Within r2SCAN, layered perovskite La2Ti2O7 in P21 is found to have a K of 137 GPa.

Within r2SCAN, hexagonal Sr5V3O12Br in P63/m is found to have a K of 49.2 GPa.

SrSbTe2F in P4/nmm was studied in r2SCAN+rVV10, where its K equals 43.1 GPa.

rhombohedral Sc6VO12 in R-3 was studied in r2SCAN, where its K equals 140 GPa.

trigonal Ca(SCN)2·4H2O in P3221 was studied in r2SCAN+rVV10, where its K equals 24.4 GPa.

Within r2SCAN, orthorhombic Sr2BiVO6 in Cmc21 is found to have a K of 53.6 GPa.

Ti3Mo2 in I4/mmm was studied in r2SCAN, where its K equals 148 GPa.

La5Cu3 in P4/mmm was studied in r2SCAN, where its K equals 40.3 GPa.

Within r2SCAN+rVV10, tetragonal In2S3 in I41md is found to have a K of 21.3 GPa. Experiment gives In2S3 (I41/amd) a bulk modulus of 57 GPa (powder, 300 K, synchrotron X-ray diffraction in a diamond anvil cell).

Within r2SCAN, monoclinic TiV6Mo2 in C2/m is found to have a K of 157 GPa.

cubic Ca19In8N7 in Fm-3m was studied in r2SCAN, where its K equals 51.2 GPa.

orthorhombic BaGaO(BO3) in Pccn was studied in r2SCAN, where its K equals 61.8 GPa.